DFT results

Within HSE06, corrected for spin-orbit coupling, monoclinic TeCl₄ (C2/c) (remark: it relaxed far from the starting structure) is found to have a computed energy band gap of 3.9 eV.
CsHoZnTe3 (Cmcm) (on the r2SCAN+rVV10 structure) was studied in B3LYP (remark: 4f levels left out), where its computed minimum direct energy gap equals 2.50 eV. Measurements on it find a band gap of 2.12 eV (approximate value).
zero-dimensional perovskite Cs4PbBr6 (R-3c) was studied in DFT (PBEsol), where its ΔEf equals -1.6 eV/atom.
Within DFT (PBEsol), Be (P63/mmc) is found to have a G (polycrystalline average) of 160 GPa, a polycrystalline elastic modulus E of 337 GPa, a polycrystalline Poisson's ratio ν of 0.0497, an elastic tensor component C11 of 320 GPa, an elastic tensor component C12 of 29.1 GPa and an elastic tensor component C13 of 9.6 GPa. In experiments on it, the shear modulus is 145 GPa (298 K), the Young's modulus is 303 GPa (fiber), the Poisson's ratio is 0.05 (hexagonal), the C11 is 292.3 GPa (hcp, single crystal, 298 K), the C12 is 25.9 GPa (hcp, single crystal, 298 K) and the C13 is 14 GPa (hcp, single crystal, 298 K).
Within revPBE+D3, perovskite EuMnO₃ is found to have a ΔEf of -2.4 eV/atom.
orthorhombic NaIn(TeO₃)₂ (Pbca) was studied in PBE0, where its ΔEf equals -1.3 eV/atom.
γ-Ge₃N₄ (on the r2SCAN structure) was studied in r²SCANh, where its computed energy band gap equals 3.4 eV.
hexagonal EuIn₂As₂ (P6₃/mmc) was studied in r²SCANh, where its computed minimum direct energy gap equals 0.14 eV. Measurements on EuIn2As2 (P63/mmc) find a band gap of 0.1 eV (doped, infrared interband onset).
full-Heusler Ni₂ZrSn was studied in r²SCAN+D4, where its atomic volume equals 15 Å³ per atom. Experiment gives it a volume of 15.38 Å³/atom (diffraction).
rock-salt RbI was studied in revPBE+D3, where its atomic volume equals 50 Å³ per atom. When it is measured, the volume is 49.47 Å³/atom (diffraction).
Within r²SCAN+rVV10, harmonic, 1T-ZrS₂ (remark: without LO-TO splitting) is found to have a highest phonon wavenumber at q = 0 (without LO–TO splitting) of 328 cm⁻¹. Experiment gives ZrS2 (P-3m1) a highest zone-centre phonon of 335 cm⁻¹ (Raman at room temperature).
monoclinic MnB₄ (P2₁/c) was studied in BEEF-vdW, where its G (polycrystalline average) equals 240 GPa, its polycrystalline elastic modulus E equals 555 GPa, its polycrystalline Poisson's ratio ν equals 0.159, its elastic tensor component C11 equals 519 GPa, its elastic tensor component C12 equals 86.4 GPa and its elastic tensor component C13 equals 98.5 GPa.
cubic CoP₃ (Im3̄) was studied in revPBE+D3, where its atomic volume equals 14 Å³ per atom. In experiments on it, the volume is 14.33 Å³/atom (diffraction).
alpha-MoO₃ was studied in PET-OMATPES (a learned potential that was trained on r²SCAN), at its own relaxed structure and not DFT's, where its atomic volume equals 13 Å³ per atom. In experiments on it, the volume is 12.68 Å³/atom (diffraction).
Within revTPSS, tetragonal TbVO₄ (I4₁/amd) is found to have an atomic volume of 14 Å³ per atom. Experimentally, TbVO4 (I41/amd) has a volume of 13.58 Å³/atom (diffraction).
chalcopyrite ZnGeP₂ was studied in DFT (LDA) (remark: the highest polar mode's), where its TO(Γ) frequency equals 393 cm⁻¹.
Within DFT (PBEsol), c-BN is found to have an elastic tensor component C33 of 793 GPa, an elastic tensor component C44 of 456 GPa and an elastic tensor component C66 of 456 GPa. As measured, it has a C44 of 480 GPa (cubic).
Within hybrid DFT (HSE06), Ba-I is found to have a bulk modulus B of 8 GPa. Experimentally, it has a bulk modulus of 10.3 GPa (300 K).
antifluorite Mg₂Pb was studied in r²SCAN-L, where its atomic volume equals 27 Å³ per atom. Measurements on it find a volume of 26.62 Å³/atom (diffraction).
chalcopyrite AgInTe₂ was studied in revTPSS, where its computed energy band gap equals 0.3 eV. Measurements on it find a band gap of 0.96 eV (chalcopyrite).
Within PBE0, D-type Er₂S₃ (on the r2SCAN structure) (remark: 4f levels left out) is found to have a computed minimum direct energy gap of 3.00 eV. Measurements on Er2S3 (P21/m) find a band gap of 2.58 eV (monoclinic, single crystal).
Within r²SCAN0, skutterudite IrAs₃ is found to have a G (polycrystalline average) of 110 GPa, a polycrystalline elastic modulus E of 269 GPa, a polycrystalline Poisson's ratio ν of 0.221, an elastic tensor component C11 of 319 GPa, an elastic tensor component C12 of 81.2 GPa and an elastic tensor component C13 of 81.2 GPa.
wurtzite BeO was studied in rev-vdW-DF2 (remark: without LO-TO splitting), where its highest phonon wavenumber at q = 0 (without LO–TO splitting) equals 875 cm⁻¹. Experiment gives it a highest zone-centre phonon of 1097 cm⁻¹ (bromellite, Raman).
rock-salt MnO was studied in HSEsol, where its atomic volume equals 11 Å³ per atom. Experimentally, it has a volume of 10.97 Å³/atom (diffraction).